Crystal; Symmetry; Functional; Volume [Å³ per atom]; lab value
Mn₂Sb₂O₇; No. 227; r2SCAN+U; 11.9; Mn2Sb2O7 (P3121): volume 11.81 Å³/atom (diffraction)
intermetallic U₂Co₂Al; No. 127; r²SCAN; 17.2; -
rubidium scandium chloride RbScCl₃; No. 194; r2SCAN+D3; 26.4; -
BrCl; P-1; r2SCAN+rVV10; 28.9; -